DFT results

Q: What does HSE06 give for orthorhombic copper vanadium selenide [Fmm2, #42]?
A: The theoretical least direct gap is 1.69 eV and the theoretical band gap with spin-orbit coupling is 1.37 eV.

Task: estimate the HSE06 result for BaPdCl6 [R-3].
Answer: theoretical least direct gap 2.45 eV and theoretical band gap with spin-orbit coupling 2.40 eV

Q: What does HSE06 give for Ac2Te3O12 [C2/c]?
A: The theoretical least direct gap is 4.25 eV, the theoretical band gap with spin-orbit coupling is 4.17 eV, the density is 6.14 g/cm³ and the energy above competing phases is 64 meV/atom.

Q: What does HSE06 give for trigonal Mg2Ni2Ta2O9 [P-3c1, #165]?
A: The theoretical least direct gap is 5.04 eV, the density is 6.97 g/cm³ and the energy above competing phases is 9 meV/atom.

Task: estimate the HSE06 result for monoclinic Cu2TeS3 [Cc, #9].
Answer: theoretical least direct gap 1.83 eV and theoretical band gap with spin-orbit coupling 1.47 eV

Task: estimate the HSE06 result for CsBa2W2ReO12 [P2/c].
Answer: theoretical least direct gap 4.81 eV

Q: What does r2SCANh give for triclinic Bi2Ti5Sn17O48 [P1, #1]?
A: The theoretical least direct gap is 2.26 eV, the theoretical band gap with spin-orbit coupling is 2.06 eV, the density is 6.70 g/cm³ and the energy above competing phases is 40 meV/atom.

Q: What does r2SCAN+rVV10 give for triclinic lithium dichromate [P-1, #2]?
A: The theoretical least direct gap is 2.68 eV.

Q: What does r²SCAN give for orthorhombic GaAlAs2 [Pmc2_1, #26]?
A: The theoretical least direct gap is 1.49 eV.

Q: What does HSE06 give for Ru2TiSi [Fm-3m]?
A: The theoretical least direct gap is 1.26 eV and the theoretical band gap with spin-orbit coupling is 0.69 eV.
Experimentally, it has a band gap of 0.24 eV (polycrystal).

Task: estimate the HSE06 result for monoclinic Ba6Ga12O23(O2) [C2, #5].
Answer: theoretical least direct gap 4.81 eV and theoretical band gap with spin-orbit coupling 4.80 eV

Q: What does HSE06 give for orthorhombic Lu2HfSnS6 [Fdd2, #43]?
A: The theoretical least direct gap is 2.06 eV.